Computed values

Within rSCAN, PtAg$_3$ (space group Pm$\bar{3}$m) is found to have a volume of 16.6 Å³/atom.
Within r2SCAN, CdSnSe (space group Cmme) is found to have a volume of 26.3 Å³/atom.
Within HSE06, Mg$_2$HgAs$_2$ (space group P3m1) is found to have a volume of 21.7 Å³/atom.
WC$_2$ (space group R$\bar{3}$m) was studied in PET-OMAD-S (machine-learned potential), where its volume equals 8.5 Å³/atom.
Ir$_2$In$_3$ (space group P$\bar{3}$m1) was studied in r2SCAN, where its volume equals 19.4 Å³/atom.
Within PBEsol, MnCrB$_2$ (space group P2/c) (SL with (m, n) = (2, 2)) is found to have a volume of 8.0 Å³/atom.
Ca$_2$Sn$_2$AsP (space group P4mm) was studied in LDA, where its volume equals 24.9 Å³/atom.
TaWCo$_8$Cu$_2$ (space group P$\bar{4}$m2) (SL with (m, n) = (2, 2)) was studied in r2SCAN, where its volume equals 11.9 Å³/atom.
Rb2InGaAs2H2 (space group P3m1) (2 + 2 superlattice) was studied in HSE06, where its volume equals 25.0 Å³/atom.
hexagonal dichromium nitride was studied in r2SCAN, where its volume equals 9.5 Å³/atom. When it is measured, the volume is 9.97 Å³/atom (diffraction).
CrCoSi (space group P6$_3$/mmc) was studied in PBEsol, where its volume equals 11.1 Å³/atom.
Nb$_4$Co$_4$InGa (space group P4/m) (SL with (m, n) = (1, 1)) was studied in r2SCAN, where its volume equals 14.7 Å³/atom.
CaPbP2 (space group I-42d) was studied in rSCAN, where its volume equals 29.4 Å³/atom.
PdNiSi (space group P4/nmm) was studied in PBEsol, where its volume equals 12.4 Å³/atom.
BaAuSn (space group Pnma) was studied in HSE06, where its volume equals 28.9 Å³/atom.
NiPtAl4 (space group Pmmn) (2 + 2 superlattice) was studied in SCAN+rVV10, where its volume equals 15.7 Å³/atom.